PbPdO2 (Imma): calculated and measured properties

Volume
- calculated, r²SCAN: 15.22 Å³/atom
- calculated, HSE06: 15.22 Å³/atom
- calculated, r2SCAN+rVV10: 14.93 Å³/atom
- calculated, PBE: 15.76 Å³/atom
- calculated, rev-vdW-DF2: 15.3 Å³/atom
- calculated, PET-OMat-S (machine-learned potential): 15.77 Å³/atom
- calculated, SevenNet-l3i5 (machine-learned potential): 15.96 Å³/atom
- calculated, HSE06+D3: 14.59 Å³/atom
- calculated, LDA: 14.5 Å³/atom
- calculated, PBEsol: 14.92 Å³/atom
- calculated, MACE-MPA-0 (machine-learned potential): 16.14 Å³/atom
- lab: 15.05 Å³/atom (diffraction)